crystal  symmetry  system  method  remark  theoretical smallest direct gap [eV]  expt.
SnHfSr2O6  I4/m  -  HSE06@PBE  -  5.600  -
AlIn2P2As  P3m1  -  PBEsol  -  0.390  -
cubic lead scandium tantalate  Fm-3m  -  r2SCAN  -  3.058  -
NaK5Se3  P-62m  -  HSE06  -  2.050  -
beta-copper(I) chloride  -  uniaxial strain ε = -3% along [11-20]  GFN1-xTB (tight binding)  -  1.771  unstrained CuCl (F-43m): band gap = 3.4 eV (direct)
WMoS4  P-6m2  -  WC  -  1.551  WMoS4 (alloy, P63/mmc): smallest direct gap = 1.92 eV (80 K, reflectance)
InScYN3  P3m1  -  r2SCANh  -  3.152  -
Ca3SiO  Imma  -  HSE06  -  0.584  band gap = 0.87 eV (powder, diffuse reflectance)
AlBaSiH  P3m1  -0.5% isotropic strain within the (0001) plane  HSE06@PBE  -  1.569  -
Mg2GeSiO6  R3  -  LDA  -  4.775  -
zincblende gallium arsenide  F-43m  -  RPBE  doubtful: the gap is so narrow that the bands may be crossed or inverted  0.048  band gap = 1.43 eV (bulk)
indium antimonide (InSb)  P63mc  in the unit cell of GaSb  BLYP  doubtful: the gap is so narrow that the bands may be crossed or inverted  0.043  unstrained InSb (zincblende, F-43m): band gap = 0.17 eV (300 K)
alpha-boron  R-3m  -  HSE06  -  2.377  B (amorphous): smallest direct gap = 1.38 eV (film, from spectral dependence of imaginary permittivity, optical constants)
AlInAsSb  Pmm2  in the unit cell of GaAlAsSb  HSE06+D3(BJ)  -  1.272  -
zincblende zinc selenide  F-43m  -  r2SCAN  -  1.873  band gap = 2.58 eV (298 K, direct)
AuLiCl2  P3m1  -  PBE0  -  2.890  -
gamma-lithium beryllium silicate  -  -1.5% isotropic strain within the (001) plane  vdW-DF  -  6.198  -
SrLi4Se2I2  P4/mmm  +2% [110] uniaxial strain, lateral dimensions fixed  HSEsol  -  3.023  -
Be4I5Br3  P1  -  HSE06@PBE  -  5.406  -
LaYAl2O6  I-42m  -  PBE  -  3.721  -
RbAsF6  R-3  -  HSE06  -  7.462  -
HfPb2GeN4  Cm  uniaxial strain ε = +2% along [100]  HSE06@PBE  -  3.116  -
In3P2As  P3m1  -  r2SCAN  -  0.393  -
antimony telluride (Sb2Te3)  -  2D sheet  HSE06+D3(BJ)  -  1.217  -
InScO3  R3c  -  HSE03  -  3.971  -
rock-salt ZnO  Fm-3m  -1.6% biaxial strain in the (001) plane  HSE06@PBE  -  3.824  unstrained ZnO (wurtzite, P63mc): band gap = 3.35 eV (300 K, direct)
ZnNa4PAs  R3m  -  PBEsol  -  0.824  -
WZ indium phosphide  -  -  HSE06  -  1.719  InP (P63mc): band gap = 1.42 eV (nanostructure, 300 K, photoluminescence)
zincblende aluminum arsenide  -  pressure: 2 GPa  GW (G₀W₀@PBE)  -  2.931  AlAs (zincblende, F-43m) at ambient pressure: smallest direct gap = 3.02 eV (300 K, earlier measurement quoted from literature)
RuSi  F-43m  -  PBEsol  -  0.470  RuSi (P213): band gap = 0.31 eV (activated resistivity)
t-zirconia  -  -  GW (G₀W₀@LDA)  -  5.872  ZrO2 (tetragonal, P42/nmc): smallest direct gap = 5.87 eV (film, nanostructure, 5 nm layers in Al2O3 nanolaminate, Al2O3 absorption subtracted, optical transmission and reflection)
AlInZn3O6  R3m  -  HSE03  -  2.877  -